delafossite PdCoO2 (space group R-3m) was studied in vdW-DF, where its theoretical E_g equals 0.00 eV. Experimentally, it has a band gap of 0 eV (a metal, no gap). Within HSE06@PBE, InGa5P6 (space group Cm) is found to have a theoretical E_g of 2.22 eV. Within vdW-DF-cx, MgZn2O3 (space group P3m1) (+1.5% biaxial strain in the (0001) plane, other dimensions held) is found to have a theoretical E_g of 1.34 eV. Experimentally, MgZn2O3 (alloy, P63mc) has a band gap of 3.99 eV (film, optical transmission). CdZnSeS (space group Pmm2) (-1% biaxial strain in the (001) plane) was studied in PBE+D4, where its theoretical E_g equals 0.93 eV. Experiment gives Cd0.5Zn0.5S0.5Se0.5 (wurtzite, P63mc) a band gap of 2.45 eV (film, 300 K, optical transmission). PbSiGe2 (space group R3m) (+2.4% uniaxial strain along [0001], other dimensions held) was studied in DFT (PBEsol), where its theoretical E_g equals 0.00 eV. Within revPBE, hexagonal Mg2Ni (space group P6_222) (+1.2% biaxial strain in the (10-10) plane) is found to have a theoretical E_g of 0.00 eV. anatase-type stannic oxide (space group I4_1/amd) (+2% uniaxial strain along [001]) was studied in PBE0@PBE, where its theoretical E_g equals 4.14 eV. Experiment gives unstrained SnO2 (tetragonal, P42/mnm) a band gap of 3.6 eV. PtWTe4 (space group P2/m) was studied in DFT (PBE), where its theoretical E_g equals 0.00 eV.